[DFT (r2SCAN)] Ir, ε_biax = +1.6% in the (111) plane, all other strains zero: basal-plane resistivity due to electron-phonon scattering at 300 K = 5.669 uOhm cm, ρ_c (phonon-limited, 300 K) = 5.692 uOhm cm, electron-phonon coupling parameter = 0.482, conduction-electron mean free path at 300 K = 7.218 nm [observed: unstrained Ir (Fm-3m): electron–phonon coupling constant = 0.34 (by McMillan's formula); unstrained Ir (cubic, Fm-3m): resistivity = 4.7 μΩ cm (273 K); unstrained Ir (fcc, Fm-3m): resistivity = 4.9 μΩ cm (298 K)]
[HSEsol] W2MnCr3 (space group No. 38): DOS within ~0.2 eV of E_F = 0.544 states/eV per atom
[DFT (r2SCAN)] ordered TiPdGe0.5Si0.5 (space group No. 160), (0001) plane strained biaxially by +2.4%: energy relative to the unstrained structure = 16.84 meV/atom, ⟨σ_∥⟩ (tension positive) = 6.429 GPa
[DFT (PBEsol)] Sr2LaRuO6 (space group No. 2) (remark: not the ground state): wavenumber of the lowest-lying optical phonon at the Brillouin zone centre (negative if imaginary) = 72.27 cm^-1
[DFT (PBEsol)] Co4Zn (space group I4/m): wavenumber of the lowest-lying optical phonon at the Brillouin zone centre (negative if imaginary) = 180.9 cm^-1
[hybrid DFT (HSE06)] CrCuTe4 (space group No. 10), in the CrAuTe4 lattice: theoretical energy gap = 0.0 eV
[PBE0-1/3] kesterite Cu2ZnGeS4 (space group No. 82), (110) plane strained biaxially by -1.5%: theoretical energy gap = 3.4 eV [observed: unstrained Cu2ZnGeS4 (I-4): band gap = 2.11 eV (10 K, optical transmission)]
[r2SCAN0] wurtzite AlP, external pressure of 1.5 GPa: theoretical E_g^dir = 4.297 eV [observed: AlP (F-43m) at ambient pressure: smallest direct gap = 3.56 eV (300 K)]